DFT results

Within GFN1-xTB (tight binding), β-tin Si (I41/amd) (-1% biaxial strain in the (001) plane) is found to have a volume of 16.7 Å3/atom. When unstrained Si (Fd-3m) is measured, the volume is 20.02 Å³/atom (298 K, diffraction).
V3Mn3Pb2 (Pm) was studied in MACE-MPA-0 (machine-learned potential), where its volume equals 16.1 Å3/atom.
WC-type vanadium nitride (+2% uniaxial strain along [1-100]) was studied in GFN1-xTB (tight binding), where its volume equals 7.9 Å3/atom. When unstrained VN (Fm-3m) is measured, the volume is 8.77 Å³/atom (diffraction).
Within PBE+D3(BJ), TeSe (P3_221) (+1.6% biaxial strain in the (0001) plane) is found to have a volume of 28.5 Å3/atom.
GdAu (Pm-3m) (at 4 GPa) was studied in GGA-PBE, where its volume equals 23.0 Å3/atom. In experiments on GdAu (Pm-3m) at ambient pressure, the volume is 23.35 Å³/atom (diffraction).
CuInW2O8 (P2) was studied in GGA-PBE, where its volume equals 12.1 Å3/atom. When CuInW2O8 (C2/c) is measured, the volume is 11.68 Å³/atom (diffraction).
Within GGA-PBEsol, TaNbN2 (P3m1) is found to have a volume of 12.8 Å3/atom.
Li2Br3 (R-3c) (at 4 GPa) was studied in PET-OMat-S (machine-learned potential), where its volume equals 20.8 Å3/atom.
rock salt yttrium bismuthide was studied in MACE-MPA-0 (machine-learned potential), where its volume equals 32.0 Å3/atom.
WMoO6 (C2/m) was studied in GGA-PBE, where its volume equals 13.7 Å3/atom.
Rb3ScI6 (Fm-3m) was studied in SevenNet-0 (machine-learned potential), where its volume equals 52.2 Å3/atom.
Zr2SeS (Imm2) was studied in r²SCAN, where its volume equals 19.0 Å3/atom.
Within GGA-PBEsol, BeCd4Se2Te3 (Cm) (+1% uniaxial strain along [001]) is found to have a volume of 28.8 Å3/atom.
Ti8CN3 (P2/m) (at 12 GPa) was studied in GFN1-xTB (tight binding) (remark: doubtful: it relaxed to a cell whose proportions differ from the given one's by over 8%), where its volume equals 11.7 Å3/atom.
B2 CoFe (Pm-3m) (-1% uniaxial strain along [110]) was studied in MEAM (force field), where its volume equals 11.6 Å3/atom. When unstrained CoFe (Pm-3m) is measured, the volume is 11.66 Å³/atom (diffraction).
Within PET-OMat-S (machine-learned potential), BaSrHf2Pt4Bi4 (R3m) is found to have a volume of 27.5 Å3/atom.
InGaAsSb (R3m) was studied in GGA-PBEsol, where its volume equals 28.4 Å3/atom.
Within PBE+U, RbKCr2F8 (Pmmn) is found to have a volume of 15.4 Å3/atom.
defect chalcopyrite cadmium indium telluride (I-4) was studied in SevenNet-l3i5 (machine-learned potential), where its volume equals 37.5 Å3/atom. In the lab, it shows a volume of 34.10 Å³/atom (diffraction).
Within GGA-PBE, defect chalcopyrite CdAl2Te4 (I-4) (+2% uniaxial strain along [100]) is found to have a volume of 33.9 Å3/atom.
Ag3Sb (Pm-3m) (at 10 GPa) was studied in LDA, where its volume equals 16.7 Å3/atom. Measurements on Ag3Sb (Pmm2) at ambient pressure find a volume of 18.69 Å³/atom (diffraction).
Within LAK, Ag2SnWO6 (R-3) is found to have a volume of 12.3 Å3/atom.
La2AlRuO6 (P4/mmm) (at 6 GPa) was studied in PET-MAD-S 1.6 (machine-learned potential), where its volume equals 11.2 Å3/atom.
Within GGA-PBEsol, SnSi3C2Ge2 (Pm) (at 5 GPa) is found to have a volume of 14.9 Å3/atom.
Ni2Cu3Al2 (R3m) (-3% biaxial strain in the (0001) plane) was studied in GGA-PBEsol, where its volume equals 11.4 Å3/atom.
NiAg2Al3 (P4/mmm) (-1.5% biaxial strain in the (001) plane) was studied in GGA-PBEsol, where its volume equals 14.6 Å3/atom.
Within r²SCAN, Ba2YCu3O8 (P4/mmm) (at 8 GPa) is found to have a volume of 11.7 Å3/atom.
HfGeSi2O8 (I-4m2) was studied in GGA-PBEsol, where its volume equals 10.2 Å3/atom.
Within PET-OMat-S+D3(BJ) (machine-learned potential), Ge3SiO8 (Immm) (-1.2% uniaxial strain along [100]) is found to have a volume of 9.1 Å3/atom.
TiSn2PtSe8 (C2/m) was studied in r²SCAN, where its volume equals 25.4 Å3/atom.
Within GGA-PBEsol, Zr6NiZn (Pm-3) (-1.6% uniaxial strain along [111]) is found to have a volume of 19.4 Å3/atom.
Within GGA-PBEsol, Sc2GaN3 (Cm) is found to have a volume of 12.6 Å3/atom.